{"compound": "KAgSiO3 (001)", "space_group": "#15", "system": "5.0 Å thick", "method": "PBEsol", "electron affinity [eV]": 1.86}
{"compound": "TiPtSi2", "space_group": "Pmn21", "method": "PET-MAD-S 1.6 (machine-learned potential)", "shear modulus (Hill average) [GPa]": 57.38, "Young's modulus (Hill average) [GPa]": 153.5}
{"compound": "pyrite-type magnesium ditelluride", "space_group": "#205", "system": "As dopant on a Te site, on 1 of 16 sublattice sites", "method": "PBE", "lattice constant a [Å]": 7.069, "mean distance from the doped site to its 4 nearest neighbours [Å]": 2.740, "change in volume per atom [%]": -1.522}
{"compound": "ZrPtSn", "space_group": "F-43m", "method": "r2SCAN", "lattice constant a [Å]": 6.378, "density [g/cm³]": 10.37, "mean distance to the nearest neighbour [Å]": 2.762, "shortest distance between two atoms [Å]": 2.762}
{"compound": "Y3ScO6", "space_group": "#146", "method": "HSE06", "calculated widest gap near the Fermi level [eV]": 6.214, "calculated gap between filled and empty levels [eV]": 6.214}
{"compound": "FeB-type titanium monosilicide (010)", "system": "7.2 Å thick", "method": "PBEsol", "density of states within about 0.2 eV of the Fermi level [states/eV per atom]": 0.692}
{"compound": "ordered Mg0.25Zn0.75I2", "space_group": "#164", "method": "rev-vdW-DF2", "elastic constant C33 [GPa]": 24.67, "elastic constant C44 [GPa]": 5.35, "highest zone-centre vibration of the computed cell [cm⁻¹]": 221.9, "energy of mixing from MgI2 and ZnI2 in the P-3m1 structure [meV/atom]": 3.518, "Poisson's ratio (Hill average)": 0.289}
{"compound": "2H-barium cobaltite", "system": "neutral Ba monovacancy, supercell size: 30 atoms", "method": "PBEsol", "density of states within about 0.4 eV of the Fermi level [states/eV per atom]": 0.429, "spin polarisation near the Fermi level [%]": -71.35, "net spin moment of the cell [μB]": 8.001, "largest spin moment on one atom [μB]": 0.944}
{"compound": "ordered In0.5Ga1.5S3", "space_group": "#146", "system": "neutral In self-interstitial, supercell size: 30 atoms", "method": "PBE", "remark": "doubtful", "net spin moment of the cell [μB]": 0.232, "largest spin moment on one atom [μB]": 0.021}
{"compound": "BiSb3S3Te3", "space_group": "#8", "system": "ultrathin sheet, 1L nanosheet", "method": "LDA", "remark": "doubtful", "ionization potential [eV]": 5.40}
{"compound": "MoRe3S4Te4", "space_group": "#160", "system": "neutral S monovacancy (next to 1 Mo and 2 Re), relative to the pure elements, supercell of 24 atoms", "method": "PBE", "formation energy [eV]": 3.64}
{"compound": "ordered Y2Hf0.5Zr0.5O5", "space_group": "#38", "system": "Ca dopant on an Y site (site 1 of 2), on 1 of 8 sublattice sites", "method": "PET-MAD-S 1.6 (machine-learned potential)", "substitution energy [eV]": 3.51}
{"compound": "TiSSe", "system": "P dopant on a Se site in a sheet, on 1 of 12 sublattice sites", "method": "optB88-vdW", "work function [eV]": 5.83}
{"compound": "YVAl6 (100)", "space_group": "#107", "system": "4.0 Å thick", "method": "PBEsol", "density of states within about 0.2 eV of the Fermi level [states/eV per atom]": 0.898}
{"compound": "ordered W0.5Mo0.5Te2", "space_group": "#187", "system": "neutral W monovacancy, relative to the pure elements, supercell of 24 atoms", "method": "r2SCAN", "remark": "doubtful: it includes the strain energy of another functional's geometry", "formation energy [eV]": 2.56}
{"compound": "PtNiCuAl3", "space_group": "#160", "system": "Pb dopant on a Pt site, 14.3% Pb substitution", "method": "r2SCAN", "lattice constant a [Å]": 4.069, "lattice constant c [Å]": 20.23, "mean distance from the doped site to its 8 nearest neighbours [Å]": 2.730, "change in volume per atom [%]": 2.091}
{"compound": "2H-tin disulfide", "space_group": "#164", "system": "ultrathin sheet, 4 ML", "method": "GLLB-SC", "remark": "doubtful: differences from other cells or methods may come from unequal k-meshes, smearings or other settings", "hole mass (harmonic mean over directions) [m_e]": 2.116}
{"compound": "LaScTaNbO8", "space_group": "#82", "method": "PBE", "calculated band gap [eV]": 3.51}
{"compound": "ordered SnS1.5Se0.5", "space_group": "#8", "method": "PBE+D3", "remark": "doubtful", "hole mass (harmonic mean over directions) [m_e]": 0.594}
{"compound": "TaSiC2", "space_group": "#186", "system": "neutral Si-on-C antisite defect (next to 1 Si and 3 Ta), supercell size: 32 atoms", "method": "r2SCAN+rVV10", "density of states within about 0.4 eV of the Fermi level [states/eV per atom]": 0.280}
{"compound": "Cu3In2AlO6", "space_group": "#12", "system": "neutral Al-on-Cu antisite defect (4-fold site), supercell size: 36 atoms", "method": "PBEsol0", "remark": "doubtful", "calculated widest gap near the Fermi level [eV]": 1.250}
{"compound": "ordered AlTa0.5Nb0.5Te4", "system": "ultrathin sheet", "method": "PET-MAD-S 1.6 (machine-learned potential)", "energy of mixing from AlNbTe4 and AlTaTe4 as such sheets [meV/atom]": 0.062}
{"compound": "rutile titanium dioxide", "system": "neutral Ti monovacancy, in the oxygen-rich limit, using a cell of 24 atoms", "method": "r2SCAN", "remark": "doubtful: it includes the strain energy of another functional's geometry", "formation energy [eV]": 6.17}
{"compound": "CSi3", "space_group": "#8", "method": "SCAN", "density of states within about 0.4 eV of the Fermi level [states/eV per atom]": 0.131}
{"compound": "SnSiGe2", "space_group": "I-42d", "system": "neutral Si vacancy, under -3% of biaxial strain in the (001) plane, 32-atom cell, from the pure elements", "method": "revPBE+D3(BJ)", "remark": "doubtful: it includes the strain energy of another functional's geometry", "formation energy [eV]": 1.67}
{"compound": "GaAl2As3", "space_group": "#8", "system": "neutral As monovacancy (site 3 of 6), relative to the pure elements, supercell of 36 atoms", "method": "r2SCAN", "formation energy [eV]": 4.17}
{"compound": "zinc-blende indium phosphide", "method": "GFN1-xTB (tight binding)", "volume [Å³/atom]": 26.7, "experimental value": "volume 25.41 Å³/atom (diffraction)"}
{"compound": "TiCu (100)", "space_group": "#62", "system": "10.4 Å thick", "method": "PBE", "mean distance to the nearest neighbour [Å]": 2.530, "distance between the film's outermost nuclei [Å]": 9.319, "shortest distance between two atoms [Å]": 2.502}
{"compound": "PdAuSn8", "space_group": "C222", "method": "MACE-MPA-0 (machine-learned potential)", "bulk modulus [GPa]": 52}
{"compound": "InGaAlAs3", "space_group": "P3m1", "system": "(11-20) surface, 10.3 Å film", "method": "PBEsol", "electron affinity [eV]": 4.30}
{"compound": "HfCoNiSi2", "space_group": "#12", "method": "MACE-MPA-0 (machine-learned potential)", "shear modulus (Hill average) [GPa]": 86.44, "Young's modulus (Hill average) [GPa]": 222.2, "Poisson's ratio (Hill average)": 0.285, "longitudinal speed of sound in a polycrystal [km/s]": 5.774, "transverse speed of sound in a polycrystal [km/s]": 3.165, "elastic Debye temperature [K]": 440.6}
{"compound": "CdI2O6", "space_group": "P212121", "method": "PBE+D3(BJ)", "lattice constant a [Å]": 5.620, "lattice constant b [Å]": 5.831, "lattice constant c [Å]": 17.33, "density [g/cm³]": 5.407, "mean distance to the nearest neighbour [Å]": 1.905, "mean spacing of the layers [Å]": 8.664, "experimental value": "a = 5.588 Å (single crystal, 298 K, single-crystal X-ray diffraction, on the paper's own axes); CdI2O6 (phase not stated): density 6.43 g/cm³ (298 K)"}